Simulation summary

Calculations on rhombohedral Mg<sub>2</sub>FeTcO<sub>6</sub> (R3, #146) with r2SCAN+U yield a crystal density of 4.81 g cm⁻³ and an electronic DOS g(E<sub>F</sub>) of 0.354 per eV per atom. With r²SCAN, we obtain for monoclinic NaNi<sub>2</sub>O<sub>4</sub> (C2/m, #12) (remark: the magnetic order is undecided) a largest atom-resolved magnetic moment of 0.48 Bohr magnetons, a μ_0M_s of 0.00 T, an absolute value of the spin polarization at E<sub>F</sub> of 0.0 % and an E(lowest non-FM order) − E(FM) of -2 meV per magnetic atom. Calculations on Sr4MnO5 (Pmn21) with r²SCAN yield a largest atom-resolved magnetic moment of 3.83 Bohr magnetons, a μ_0M_s of 0.00 T and an E(lowest non-FM order) − E(FM) of -136 meV per magnetic atom. With PBE, we obtain for trigonal Hf<sub>2</sub>WO<sub>7</sub> (P-3, #147) a crystal density of 7.13 g cm⁻³, an energy relative to the most stable decomposition products of 88 meV per atom and an atomization energy per atom of 7.17 eV atom⁻¹. With r2SCAN+rVV10, we obtain for tetragonal ErBi<sub>2</sub>O<sub>4</sub>Br (P4/mmm, #123) (remark: 4f moments left out) a net magnetic moment μ of 0.00 μB/atom. With r²SCAN, we obtain for Ba2SiS4 (Pnma) an ε<sub>∞</sub> (r2SCAN) of 4.56. With r2SCAN+U, we obtain for monoclinic RaFeO<sub>3</sub> (C2/m, #12) a formation enthalpy of -2.07 eV atom⁻¹. With r²SCAN, we obtain for UNi (P63/mmc) (remark: the magnetic order is undecided) a net magnetic moment μ of 0.35 μB/atom. With r2SCAN+U, we obtain for monoclinic MnCrO<sub>3</sub>(OH) (Cc, #9) a net magnetic moment μ of 0.86 μB/atom. With r²SCAN, we obtain for Mn3Ir3Ge2B (P-62m) a mean atomic volume of 13.1 Å3/atom. With HSE06, we obtain for trigonal CaZn<sub>2</sub>Sb<sub>2</sub> (P-3m1, #164) a net magnetic moment μ of 0.00 μB/atom. With r²SCAN, we obtain for monoclinic K<sub>3</sub>SiTe<sub>3</sub> (C2/m, #12) a formation enthalpy of -0.99 eV atom⁻¹. With r2SCAN+U, we obtain for monoclinic CrTi<sub>2</sub>O<sub>5</sub> (Cc, #9) a largest atom-resolved magnetic moment of 2.43 Bohr magnetons, a μ_0M_s of 0.00 T and an E(lowest non-FM order) − E(FM) of -10.6 meV per magnetic atom. With r²SCAN, we obtain for hexagonal Be(BF<sub>4</sub>)F (P-62c, #190) a net magnetic moment μ of 0.00 μB/atom. Calculations on orthorhombic Lu<sub>3</sub>O<sub>4</sub>Cl (Cmcm, #63) with r²SCAN yield a crystal density of 8.16 g cm⁻³, an energy relative to the most stable decomposition products of 27 meV per atom and an atomization energy per atom of 6.86 eV atom⁻¹. With r2SCAN+rVV10, we obtain for triclinic rhenium(IV) chloride (P-1, #2) a net magnetic moment μ of 0.00 μB/atom. Calculations on monoclinic Sr<sub>2</sub>Fe<sub>4</sub>O<sub>7</sub>N (Cc, #9) with r²SCAN yield a crystal density of 4.46 g cm⁻³, an energy relative to the most stable decomposition products of 106 meV per atom and an atomization energy per atom of 5.21 eV atom⁻¹. With PBE, we obtain for orthorhombic UAu<sub>2</sub>Al (Pnma, #62) a largest atom-resolved magnetic moment of 2.28 Bohr magnetons, a μ_0M_s of 0.00 T, an absolute value of the spin polarization at E<sub>F</sub> of 0.0 % and an E(lowest non-FM order) − E(FM) of -29 meV per magnetic atom. With r2SCAN+rVV10, we obtain for CoCl2 (Fm-3m) a net magnetic moment μ of 0.00 μB/atom. Calculations on rhombohedral thallium hydroxide (R3m, #160) with rev-vdW-DF2 yield a mean atomic volume of 18.7 Å3/atom. Calculations on monoclinic Cu<sub>2</sub>MgO<sub>4</sub> (P2/m, #10) with r²SCAN yield a crystal density of 5.12 g cm⁻³, an energy relative to the most stable decomposition products of 113 meV per atom, an atomization energy per atom of 4.16 eV atom⁻¹ and an electronic DOS g(E<sub>F</sub>) of 0.30 per eV per atom. Calculations on rhombohedral LiSc<sub>2</sub>Mg<sub>2</sub>Ti<sub>2</sub>C (R-3m, #166) with r²SCAN yield a crystal density of 2.75 g cm⁻³, an energy relative to the most stable decomposition products of 90 meV per atom, an atomization energy per atom of 3.97 eV atom⁻¹ and an electronic DOS g(E<sub>F</sub>) of 0.75 per eV per atom. Calculations on CsInI3 (Pnma) with r2SCAN+rVV10 yield a weight loss as iodine in the first decomposition step of 20.2 %. Calculations on monoclinic LiPrZnSb<sub>2</sub> (P2<sub>1</sub>/m, #11) with r2SCAN+rVV10 yield a formation enthalpy of -0.80 eV atom⁻¹. Calculations on rhombohedral Cr<sub>2</sub>Co<sub>3</sub>Ge<sub>2</sub> (R3m, #160) with r²SCAN yield a largest atom-resolved magnetic moment of 2.79 Bohr magnetons, a μ_0M_s of 0.00 T, an absolute value of the spin polarization at E<sub>F</sub> of 0.0 % and an E(lowest non-FM order) − E(FM) of -25 meV per magnetic atom. With r²SCAN, we obtain for monoclinic sodium yttrium chloride a crystal density of 2.46 g cm⁻³, an energy relative to the most stable decomposition products of 0 meV per atom and an atomization energy per atom of 3.83 eV atom⁻¹. Calculations on rock salt yttrium monobismuthide (Fm-3m, #225) with the RPA on formation and cohesion (on PBEsol's orbitals) yield an energy of formation from the elements within the RPA of -1.08 eV atom⁻¹ and a RPA cohesive energy of 4.35 eV atom⁻¹. Measurements on YBi (Fm-3m) find a formation enthalpy of -44 kcal/mol (NaCl type). Calculations on Zr5ZnSn3 (P63/mcm) with r²SCAN yield a mean atomic volume of 21.3 Å3/atom. With r2SCAN+rVV10, we obtain for orthorhombic Ca<sub>3</sub>GaAs<sub>3</sub> (Pnma, #62) a B<sub>0</sub> of 52 GPa. Calculations on Na2MnSiO4 (Pc) with a test of r2SCAN's magnetic order (no splitting calculated) yield an average altermagnetic spin splitting (HSE06) of 0.000 eV. With PBE, we obtain for orthorhombic gold sesquioxide (Fdd2, #43) a mean atomic volume of 13.9 Å3/atom. Experimentally, it has a volume of 12.95 Å³/atom (diffraction). With r2SCAN+D4, we obtain for TiTeSe (P3m1) a crystal density of 5.61 g cm⁻³, an energy relative to the most stable decomposition products of -9 meV per atom and an electronic DOS g(E<sub>F</sub>) of 0.33 per eV per atom. Experiment gives TiTeSe (CdI2 type, P-3m1) a density of 5.79 g/cm³ (X-ray diffraction).